First-principles data

| Formula | Space group | Case | Method | Remark | Calculated band gap [eV] | experiment |
|---|---|---|---|---|---|---|
| RhCdTlCl6 | P312 | - | HISS+SOC | - | 3.87 | - |
| In3AlAs3Sb | Pmm2 | - | HSE | - | 0.49 | - |
| orthorhombic KCN | Pmmn | - | HSE | - | 6.91 | - |
| W2CuYO8 | P-1 | - | HSE | - | 2.57 | - |
| rock-salt BaO | Fm-3m | - | DSH | - | 4.53 | band gap = 3.98 eV (NaCl structure, 2 K, direct, at X) |
| L12 TiAl3 | Pm-3m | - | SCAN+rVV10 | - | 0.00 | TiAl3 (phase not stated): band gap = 0 eV (metallic, no gap) |
| Al3GaN3P | Amm2 | under 3 GPa | HSE12s | - | 0.32 | - |
| stannite CdCu2GeSe4 | - | +1.6% [100] uniaxial strain, lateral dimensions fixed | HSE12s | - | 1.11 | unstrained CdCu2GeSe4 (α, stannite type, I-42m): band gap = 1.2 eV |
| IrLiO2 | R-3m | - | r²SCAN | - | 1.96 | - |
| LaPd2PtAuAg | Cm | - | HSE | - | 0.00 | - |
| RbBrF | I4/mmm | - | DSH | - | 5.89 | - |
| ordered In0.4Al0.6As0.8P0.2 | R3m | - | optB88-vdW | - | 0.74 | - |
| VTa2Si2Ge | Cmmm | - | r²SCAN+D3(BJ) | - | 0.00 | - |
| Mg2CdS2Se | R3m | under 4 GPa | HSE | - | 2.71 | - |
| monoclinic Cu2GeS3 | Cc | uniaxial strain ∥ [001]: +0.8% | HISS | - | 1.97 | unstrained Cu2GeS3 (Cc): band gap = 1.59 eV (exciton photoluminescence) |
| Sr2Ir2InSi | P4mm | - | rev-vdW-DF2 | - | 0.00 | - |
| ThK2Br6 | P-31m | uniaxial strain ∥ [11-20]: -1% | MS0 | - | 4.50 | - |
| Be4RbAs3 | P4/mmm | in the KBe4As3 lattice | evGW@r²SCAN | - | 1.32 | - |
| ZnNiTe | F-43m | - | HSE | - | 0.00 | - |
| Ag2PbCdCl6 | R3 | - | DD-r²SCANH | - | 5.24 | - |
| Cu2SiO4 | I-42d | (001) plane strained biaxially by +1.6%, remaining dimensions unchanged | HSE03 | doubtful | 2.25 | - |
| Al2GaN3 | Imm2 | - | WC | - | 3.25 | Al2GaN3 (alloy, P63mc): band gap = 4.87 eV (film, optical transmittance and reflectance) |
| Rh2ZnB2 | I4/mmm | - | HISS+SOC | - | 0.00 | - |
| Al2LaSrSi2 | P-3m1 | - | HSE | - | 0.00 | - |
| YTeCl | P4/nmm | - | vdW-DF-cx | - | 0.45 | - |
| ordered K0.5Na0.5ZrO3 | Cm | - | DD-r²SCANH | - | 6.50 | - |
| Hf3CN2 | P-62m | - | HISS | - | 0.00 | - |
| BaSrAu4Ag2Zn4 | C2/m | - | HSE | - | 0.00 | - |
| SnSi11 | P-4m2 | - | HSEsol | - | 0.78 | - |
| MoGdN3 | Cmcm | - | HSE | - | 1.53 | - |
| B2 ZrCo | Pm-3m | - | PBEsol+DMFT | not the ground state | 0.00 | - |
| SnLaZn | I4/mmm | - | r²SCAN | - | 0.00 | - |